DFT results

When W₂CuPt (Pmmm, #47) is calculated with r2SCAN, the volume is 14.6 Å³ per atom.
We ran PET-OMat-S (machine-learned potential) on CoPS (Pmn2₁, #31) (-2% uniaxial strain along [100]) and found that its volume is 13.5 Å³ per atom.
When Cs₂AsOF₅ (I4mm, #107) is calculated with MACE-MPA-0 (machine-learned potential), the volume is 22.2 Å³ per atom.
When ZrGe₃Si₂N₈ (R3̄m, #166) is calculated with r2SCAN, the volume is 10.1 Å³ per atom.
We ran Vashishta (force field) on 6H-SiC (P6₃mc, #186) and found that its volume is 10.3 Å³ per atom. Experiment gives it a volume of 10.36 Å³/atom (6-layer polytype, diffraction).
When rutile SnO₂ (P4₂/mnm, #136) (-1% uniaxial strain along [001]) is calculated with MACE-MPA-0 (machine-learned potential), the volume is 12.5 Å³ per atom. Experimentally, unstrained SnO2 (P42/mnm) has a volume of 11.97 Å³/atom (diffraction).
We ran r2SCAN on Ga₄AlAs₂N₃ (P1, #1) and found that its volume is 14.9 Å³ per atom.
We ran GAM on Ti₃Ir₂ZnGaAl₂ (Amm2, #38) and found that its volume is 15.2 Å³ per atom.